DFT results

We ran PBEsol+DMFT on Cr3Co (Pm-3n) (+1.6% uniaxial strain along [001], other dimensions held) and found that its calculated bandgap energy is 0.0 eV.
We ran SevenNet-l3i5 (machine-learned potential) on Hf4Fe3Co (Pmmm) and found that its formation energy is -0.4 eV atom⁻¹.
We ran r2SCAN+D3(BJ) on PdTe2Br6 (P-1) and found that its Voigt–Reuss–Hill shear modulus is 5.02 GPa, its E_VRH is 13.14 GPa and its ν_H is 0.308.
We ran PBEsol+SOC on Ca3SnNb2O9 (P-3m1) and found that its DOS near E_F (about ±0.4 eV) is 0.263 states/eV per atom.
We ran DFT (r2SCAN) on CaNb2Se6 (C2/m) and found that its polycrystalline transverse sound velocity is 1.899 km/s and its Debye temperature derived from elastic moduli is 208.0 K.
We ran rVV10 on InScBrI3 (P1) (lattice fixed to that of AuScBrI3) and found that its calculated bandgap energy is 1.2 eV.
When Ac2SiI2 (P-3m1) is calculated with rev-vdW-DF2, the lattice parameter along the a axis is 4.625 Å, the lattice parameter c is 11.00 Å, the mass per unit volume is 5.996 g cm⁻³, the mean nearest-neighbour (NN) spacing is 3.271 Å, the shortest Ac–neighbor distance in the first coordination shell is 3.177 Å and the distance from actinium to the furthest atom in its first coordination sphere is 3.411 Å.
We ran EAM (force field) on fluorite-type platinum dialuminide (Fm-3m) (uniaxial ε_[111] = +2%, ε_⊥ = 0) and found that its energy difference ΔE with respect to the unstrained lattice is 1.381 meV atom⁻¹ and its σ (uniaxial, tension positive) is 1.067 GPa.
We ran PET-OMat-S (machine-learned potential) on FeSi-type chromium monosilicide (+3% (110) biaxial strain) and found that its cell volume per atom is 13 Å3/atom. As measured, unstrained CrSi (P213) has a volume of 12.33 Å³/atom (diffraction).
When CoSn4 (P4/nbm) (+1% biaxial (001) strain at constant perpendicular cell length) is calculated with DFT (r2SCAN), the calculated bandgap energy is 0.0 eV.
When Mn3Ge (P63/mmc) is calculated with PBEsol+DMFT, the largest local d moment surviving at long times in the paramagnet is 1.563 Bohr magnetons, the highest instantaneous on-site magnetic moment of the d electrons is 2.434 Bohr magnetons and the mass enhancement m*/m is 3.690.
We ran DFT-PBEsol on NaLi5O6 (R32) and found that its cell volume per atom is 9 Å3/atom.
We ran BLYP on MoTlOF2 (Imma) (ordered variant in Imma) and found that its DOS near E_F (about ±0.4 eV) is 0.498 states/eV per atom.
We ran SevenNet-0 (machine-learned potential) on Ni4Sn3In (Cm) and found that its Voigt–Reuss–Hill shear modulus is 26.79 GPa, its E_VRH is 74.19 GPa, its ν_H is 0.385, its longitudinal sound speed in the polycrystalline material is 4.128 km/s, its polycrystalline transverse sound velocity is 1.788 km/s and its Debye temperature derived from elastic moduli is 231.7 K.
When HfAuGa (P-62m) (lattice fixed to that of HfRhGa) is calculated with DFT-PBEsol, the B_0 is 211 GPa.
We ran DFT (r2SCAN) on K2CuAuCl6 (I4/mmm) (+1% (001) biaxial strain) and found that its calculated minimum vertical band gap is 0.326 eV.